Computed values

In2AlP3 (I-4m2) by DFT-PBEsol → volume 24 Å³ per atom
CuScO2 (#123) by MACE-MPA-0 (machine-learned potential) (remark: doubtful: it includes the strain energy of another functional's geometry) → energy of formation -2.0 eV per atom
Fe3NiP4 (#6), uniaxial strain ∥ [100]: +1.5% by revTPSS → volume 11 Å³ per atom
SnMgSe2 (P-6m2) by DFT-r2SCAN (remark: doubtful: it includes the strain energy of another functional's geometry) → energy of formation -0.7 eV per atom
Ni3Ag3In2 (R3m), at 3 GPa by TPSS → density of states within about 0.2 eV of the Fermi level 0.600 states/eV per atom
Sr2ZrTiO6 (Pmm2) by r2SCAN+rVV10 → volume 13 Å³ per atom
Cu4SiCO6 (#5), at a pressure of 8 GPa by PET-OMat-S (machine-learned potential) → volume 13 Å³ per atom
cubic Fe3O4, uniaxial strain ∥ [001]: -2% by DFT-PBEsol → density of states within about 0.4 eV of the Fermi level 0.500 states/eV per atom, spin polarisation near the Fermi level -63.75 %, largest spin moment on one atom 3.471 μB, energy relative to the unstrained cell 1.691 meV/atom, uniaxial stress, positive in tension -2.595 GPa [expt.: unstrained Fe3O4 (Fd-3m): ordered moment = 3.6 μB (single crystal, for Fe, 298 K, B (octahedral) site, possibly 1.2% Ti, room temperature uncertain)]
SnSi2CGe2 (#156) by DFT-r2SCAN → volume 20 Å³ per atom
ScInAl2N4 (#74), 62% unlike-species pairs, Imma ordering by SevenNet-l3i5 (machine-learned potential) → volume 10 Å³ per atom
ordered CdS0.5Se0.5 (#115) by DFT-PBE (remark: doubtful) → mean electronic relative permittivity 7.319, long-wavelength refractive index (mean over directions) 2.705 [expt.: CdS0.5Se0.5 (alloy, P63mc): refractive index = 2.35 (film, transmission)]
ordered WS1.5Se0.5 (#156) by PBE+D3(BJ) → volume 18 Å³ per atom